PBEsol predicts that Nb2SiC [P63/mmc] (on the lattice of Nb2GaC) has a resistivity from phonons at 300 K (in the basal plane) of 17.80 μΩ cm, a resistivity from phonons at 300 K (along c) of 33.53 μΩ cm, an electron-phonon coupling constant λ of 0.631 and an electrons' mean free path at 300 K of 4.894 nm. rVV10 predicts that Mo2NbSe2Te4 [P3m1, No. 156] has a formation energy of -0.4 eV per atom. r2SCAN predicts that CN2Sn [P6_3/mmc, No. 194] has a density of states within about 0.2 eV of the Fermi level of 0.041 states/eV per atom. SevenNet-0 (machine-learned potential) predicts that AlAs4Y3 [R3m, No. 160] has a formation energy of -0.8 eV per atom. DD-r2SCANH gives Hf2O8SiTi [I-4m2, No. 119] (under 9 GPa) a theoretical band gap of 6.7 eV. LDA predicts that CsLiSe [P4/nmm] has a theoretical band gap of 2.4 eV. PET-OMAD-S (machine-learned potential) predicts that La2YGe [P4/mmm] has a lowest optical phonon at the zone centre (negative if imaginary) of 60.55 cm⁻¹. LDA gives HIOSr [P6_3mc, No. 186] (remark: without LO-TO splitting) a highest zone-center phonon frequency of 3537 cm⁻¹. r2SCAN predicts that Al3AsNP [Cm, No. 8] has a highest zone-centre vibration of the computed cell of 664.5 cm⁻¹. LDA gives MoNi2Ru2 [I4mm, No. 107] ([001], [110] shear strain component = +1.5%) a density of states within about 0.2 eV of the Fermi level of 1.198 states/eV per atom. As measured, unstrained CdTe (F-43m) has a volume of 34.01 Å³/atom (diffraction). PET-MAD-S 1.6+D3(BJ) (machine-learned potential) predicts that cinnabar-type CdTe [P3_121, No. 152] (under uniaxial strain of +1% in the [1-100] direction) has a volume of 31 Å³ per atom. PBEsol gives Mn4RhAu3 [I4/mmm] (remark: not the ground state) a bulk modulus of 139 GPa. r2SCAN50 predicts that AuClO2Sr2 [R-3m, No. 166] (in the unit cell of Sr2AuO2Br) has a theoretical band gap of 6.9 eV. r2SCAN predicts that Ta2Nb2AsN3 [Pmm2] (+0.8% biaxial strain in the (001) plane) has an energy relative to the unstrained cell of 2.869 meV/atom and a mean in-plane stress, positive in tension of 4.591 GPa. PBEsol predicts that LaPdPtY [Amm2, No. 38] has a lowest optical phonon at the zone centre (negative if imaginary) of 69.38 cm⁻¹, an electron-phonon coupling constant λ of 0.325 and an electrons' mean free path at 300 K of 7.052 nm. LDA gives V4Nb [R-3m] (at 12 GPa) a density of states within about 0.2 eV of the Fermi level of 1.608 states/eV per atom. PET-MAD-S 1.6 (machine-learned potential) predicts that ordered Sc0.2In0.6Ga0.2N [R3m, No. 160] has an elastic constant C44 of 45.70 GPa, a Poisson's ratio (Hill average) of 0.331, a longitudinal speed of sound in a polycrystal of 6.004 km/s, a transverse speed of sound in a polycrystal of 3.020 km/s and an elastic Debye temperature of 413.0 K. r2SCAN predicts that Ca2Mg3Ga [R-3m] has a density of states within about 0.4 eV of the Fermi level of 0.565 states/eV per atom. HISS predicts that As3SSc4 [Cmmm, No. 65] has a bulk modulus of 99 GPa. r2SCAN gives Ba2La4O7S [R3m, No. 160] (+4.5% (0001) biaxial strain) a lowest optical phonon at the zone centre (negative if imaginary) of 52.93 cm⁻¹. OFR2 predicts that MgZnS2 [P-4m2] (+1% biaxial strain in the (001) plane) has a theoretical band gap of 2.7 eV. PBEsol gives In4N2PSb [P-4m2, No. 115] a lowest optical phonon at the zone centre (negative if imaginary) of 31.27 cm⁻¹. mBEEF predicts that RhRu [P4/mmm, No. 123] has a theoretical band gap of 0.0 eV. HSE06 predicts that Ge3RhSr [I4mm, No. 107] (under 5 GPa) has a density of states within about 0.2 eV of the Fermi level of 0.268 states/eV per atom.